Computed values

We ran r2SCAN+rVV10 on trigonal GeSnO [P3m1] and found that its N(E) within ~0.2 eV of EF is 0.489 states/eV per atom and its average Fermi velocity is 6.763 10⁵ m/s.
We ran HSE12s on tetragonal W5Fe [P4/mmm] and found that its lowest zone-center optical phonon frequency (negative if imaginary) is 79.90 cm-1.
When tetragonal Ba2SeTe [P4/mmm] is calculated with r2SCAN meta-GGA, the formation energy per atom is -2.22 eV atom⁻¹.
We ran PET-MAD-S 1.6 (machine-learned potential) on monoclinic In2Ga2S2TeSe [Pm] (remark: doubtful: it relaxed to a cell whose proportions differ from the given one's by over 8%) and found that its transverse sound velocity vt of the polycrystalline aggregate is 1.862 km s⁻¹ and its ΘD (elastic) is 204.4 K.
When unstrained YNbO4 (M fergusonite (monoclinic), C2/c) is measured, the highest zone-centre phonon is 815 cm⁻¹ (powder, Raman-active modes only, Raman spectroscopy). When tetragonal yttrium orthoniobate ((001) in-plane biaxial strain of +0.8%) is calculated with r2SCAN meta-GGA (remark: without LO-TO splitting), the top zone-centre optical mode is 795 cm-1.
We ran TM on tetragonal SrAuCuSi2 [I-4m2] and found that its mean atomic volume is 18.1 Å3/atom.
When orthorhombic PbSi2CGe2 [Imm2] (fixed SnSi2CGe2 cell) is calculated with GGA-PBEsol, the N(E) within ~0.2 eV of EF is 0.288 states/eV per atom.
We ran r2SCAN meta-GGA on hexagonal CdCo3Ge2 [P6/mmm] (remark: doubtful) and found that its near-EF spin polarization is -35.96 %.
When tetragonal BaAgGe3 [I4mm] is calculated with r2SCAN+SOC, the calculated energy gap is 0.00 eV.
Measurements on unstrained CdGa2Se4 (I-4) find a highest zone-centre phonon of 257 cm⁻¹ (single crystal, room-temperature Raman). When tetragonal cadmium selenogallate [P-42m] (fixed CdGa2S4 cell) is calculated with GGA-PBEsol (remark: without LO-TO splitting), the top zone-centre optical mode is 292 cm-1.
When triclinic CdGaAlSTeSe2 [P1] is calculated with r2SCAN meta-GGA, the electron effective mass m* is 0.20 m₀.
When Li2SiN2 [I4/mmm] is calculated with AM05 (remark: without LO-TO splitting), the top zone-centre optical mode is 1230 cm-1.
We ran HSE06 hybrid DFT on orthorhombic MgCdZn [Imma] and found that its mean atomic volume is 19.6 Å3/atom.
When tetragonal CsRbCdZrO4 [I-4] is calculated with GGA-PBEsol, the total (electronic + ionic) dielectric constant is 10.5.
We ran r2SCAN meta-GGA on orthorhombic ScPdGa [Cmcm] and found that its mean atomic volume is 17.2 Å3/atom.
We ran HSE06 hybrid DFT on rhombohedral V3IrGeSi3 [R3] and found that its calculated energy gap is 0.00 eV.
When monoclinic CuAlGaS3Br [Cm] (under +3% shear between [001] and [010]) is calculated with GGA-PBEsol, the lowest zone-center optical phonon frequency (negative if imaginary) is 50.59 cm-1.
When rhombohedral Ga5N2P2As [R3m] is calculated with r2SCAN meta-GGA, the mean atomic volume is 17.0 Å3/atom.
When Hf3Rh2Pt [P4/mmm] is calculated with PET-MAD-S 1.6 (machine-learned potential), the mean atomic volume is 17.7 Å3/atom.
We ran r2SCAN meta-GGA on monoclinic Cs2NaLiZn2O4 [Cm] and found that its lowest zone-center optical phonon frequency (negative if imaginary) is 35.03 cm-1, its average ε∞ is 3.563 and its long-wavelength refractive index n∞ averaged over polarisation directions is 1.888.
We ran HSE06+D3 on InSiTe3 [P-31m] (-0.8% uniaxial strain along [1-100]) and found that its mean atomic volume is 31.3 Å3/atom.
We ran vdW-DF2 on CoNiGeSi3 [R3m] (+1.6% uniaxial strain along [0001], other dimensions held) and found that its N(E) within ~0.2 eV of EF is 0.304 states/eV per atom, its ΔE vs. the undeformed cell is 1.597 meV/atom and its uniaxial stress (+ tensile, − compressive) is 2.030 GPa.
When orthorhombic Ti3VCN3 [Pmm2] is calculated with PBEsol+DMFT, the largest screened d-shell local moment in the paramagnetic phase is 0.624 Bohr magnetons, the largest equal-time local magnetic moment of any d shell is 1.893 Bohr magnetons and the quasi-particle mass in units of the bare band mass is 1.490.
We ran r2SCAN meta-GGA on trigonal B6Sb5P [P31m] and found that its unit-cell parameter a is 6.251 Å, its c lattice constant is 5.963 Å, its mass density is 5.800 g/cm^3, its nearest-neighbor distance averaged over all atoms is 2.133 Å, its shortest P nearest-neighbour distance is 1.987 Å and its d_max from P to its first coordination shell is 2.001 Å.